Crystal & Symmetry & experiment & Functional & Result \\
\hline
TcSr$_2$O$_4$ & I4/mmm & - & HSE06 & calculated least direct gap 3.26 eV \\
BIT & Aea2 & band gap = 3.33 eV (orthorhombic layered perovskite (Aurivillius), powder, UV-vis diffuse reflectance spectroscopy) & HSE06 & calculated least direct gap 4.04 eV; calculated band gap with spin-orbit coupling 3.45 eV; calculated least direct gap with spin-orbit coupling 3.62 eV \\
ZnRaH$_4$ & Pnma & - & HSE06 & calculated least direct gap 4.26 eV; calculated band gap with spin-orbit coupling 4.21 eV; calculated least direct gap with spin-orbit coupling 4.25 eV \\
SnMn$_2$Rb$_3$F$_9$ & P$\bar{3}$m1 & - & r2SCAN+U & calculated least direct gap 4.09 eV; calculated band gap with spin-orbit coupling 3.69 eV \\
C$_{14}$H$_{12}$BrNO$_2$ & Pc & - & r2SCAN+rVV10 & calculated least direct gap 2.26 eV \\
MoKRb$_2$O$_4$ & C2 & - & HSE06 & calculated least direct gap 2.06 eV \\
MgCaGe & P4/nmm & - & HSE06 & calculated least direct gap 0.55 eV; calculated band gap with spin-orbit coupling 0.44 eV \\
Nb$_2$CaO$_4$ & Pbcm & - & HSE06 & calculated least direct gap 2.35 eV; calculated band gap with spin-orbit coupling 2.09 eV \\
BiSrBaSbO$_6$ & F$\bar{4}$3m & - & HSE06 & calculated least direct gap 4.07 eV; calculated band gap with spin-orbit coupling 2.47 eV; calculated least direct gap with spin-orbit coupling 3.79 eV \\
H$_3$SBF$_4$ & P$\bar{1}$ & - & HSE06 & calculated least direct gap 9.01 eV; calculated band gap with spin-orbit coupling 8.93 eV \\
C11H10Cl2CuIN2S2 & P-1 & - & HSE06 & calculated least direct gap 2.86 eV; calculated band gap with spin-orbit coupling 2.81 eV; calculated least direct gap with spin-orbit coupling 2.81 eV \\
Cd$_2$TeS & R3m & - & r2SCAN+rVV10 & calculated least direct gap 0.42 eV; calculated band gap with spin-orbit coupling 0.17 eV \\
AgKRb$_2$F$_5$ & C2/m & - & r2SCAN & calculated least direct gap 0.19 eV \\
Cu$_3$YPbBa$_2$O$_7$ & Cm & - & HSE06 & calculated least direct gap 2.34 eV; calculated band gap with spin-orbit coupling 2.04 eV \\
C$_2$H$_{10}$Li$_2$N$_2$O$_8$S$_2$ & C2/c & - & HSE06 & calculated least direct gap 7.88 eV; calculated band gap with spin-orbit coupling 7.81 eV \\
Rb2NaCuCl6 & Fm-3m & - & r2SCAN+rVV10 & calculated least direct gap 0.66 eV \\